Calculated properties

Task: estimate the r2SCAN+rVV10 result for orthorhombic InCs2AsTe (Pbcm).
Answer: volume 42.2 Å³ per atom

Task: estimate the r²SCAN result for tetragonal YLaC2As (P4/mmm).
Answer: volume 20.3 Å³ per atom

Q: What does r2SCAN+U give for triclinic CaFeMoSb2P6O24 (P1)?
A: The volume is 13.2 Å³ per atom.

Q: What does r2SCAN+rVV10 give for tetragonal GaInRh2 (P4/mmm)?
A: The volume is 14.8 Å³ per atom.

Task: estimate the r2SCAN+rVV10 result for rhombohedral AuNdS2 (R-3m).
Answer: volume 29.0 Å³ per atom

Q: What does r²SCAN give for orthorhombic CdW2 (Cmme)?
A: The volume is 17.2 Å³ per atom.

Task: estimate the optB86b-vdW result for LaGeBi2 (Pmma).
Answer: volume 30.2 Å³ per atom

Task: estimate the r²SCAN result for Cs2Rb6K6Si4Te3F24 (I-4m2).
Answer: volume 22.4 Å³ per atom

Task: estimate the PBEsol result for monoclinic V2PbO6 (C2/m).
Answer: volume 14.7 Å³ per atom

Q: What does r2SCAN+rVV10 give for Li3SbTe4 (I-42m)?
A: The volume is 31.6 Å³ per atom.

Q: What does r²SCAN give for tetragonal CrSi2 (I4/mmm)?
A: The volume is 11.6 Å³ per atom.
Measurements on CrSi2 (P6422) find a volume of 12.02 Å³/atom (diffraction).

Q: What does r2SCAN+rVV10 give for HfTaSe4 (P21/m)?
A: The volume is 23.5 Å³ per atom.

Q: What does r²SCAN give for Ti4RuSe8 (P-3m1)?
A: The volume is 20.4 Å³ per atom.

Q: What does r²SCAN give for MgZnF4 (Cmcm)?
A: The volume is 12.7 Å³ per atom.

Q: What does r²SCAN give for orthorhombic Co2YB4 (Immm)?
A: The volume is 9.8 Å³ per atom.

Task: estimate the r²SCAN result for rhombohedral Hf2C (R-3m).
Answer: volume 16.3 Å³ per atom

Q: What does r²SCAN give for monoclinic Al4Sc6N3 (C2/m)?
A: The volume is 15.5 Å³ per atom.

Task: estimate the r²SCAN result for orthorhombic Hf2Si3S (Cmcm).
Answer: volume 16.4 Å³ per atom

Task: estimate the HSE06 result for AgZn2RhO4 (P-3m1).
Answer: volume 12.4 Å³ per atom

Task: estimate the r²SCAN result for Na26ScNb7O32 (P1).
Answer: volume 12.2 Å³ per atom

Q: What does r²SCAN give for orthorhombic Ti3Pr2O8Cl2 (Pbcn)?
A: The volume is 14.6 Å³ per atom.

Task: estimate the r²SCAN result for orthorhombic AlYSr2O5 (Imma).
Answer: volume 14.9 Å³ per atom

Task: estimate the r2SCAN+rVV10 result for rhombohedral ReCl3 (R-3m).
Answer: volume 25.5 Å³ per atom
Measurements on it find a volume of 26.13 Å³/atom (diffraction).

Task: estimate the r2SCANh result for monoclinic V2Ba2O7 (C2/m).
Answer: volume 18.3 Å³ per atom

Q: What does r²SCAN give for rhombohedral In2Zr3Sc3 (R-3m)?
A: The volume is 22.6 Å³ per atom.

Q: What does r2SCAN+rVV10 give for BiScO3 (C2/c)?
A: The volume is 13.6 Å³ per atom.
In experiments on BiScO3 (C2), the volume is 13.73 Å³/atom (diffraction).

Task: estimate the r2SCAN+rVV10 result for orthorhombic Ta7O17 (Pmmm).
Answer: volume 18.4 Å³ per atom

Q: What does r2SCAN+rVV10 give for triclinic Sn7PbSr8K8HCl38F (P1)?
A: The volume is 26.3 Å³ per atom.

Task: estimate the r²SCAN result for orthorhombic TiO2 (Cmcm).
Answer: volume 11.9 Å³ per atom
In the lab, TiO2 (P42/mnm) shows a volume of 10.38 Å³/atom (diffraction).

Q: What does r2SCAN+U give for rhombohedral CrAlNiGeO6 (R3)?
A: The volume is 9.3 Å³ per atom.

Task: estimate the r²SCAN result for BiGaO3 (R-3c).
Answer: volume 11.6 Å³ per atom

Task: estimate the r²SCAN result for monoclinic Ta4Ti2SrN10 (Cm).
Answer: volume 12.5 Å³ per atom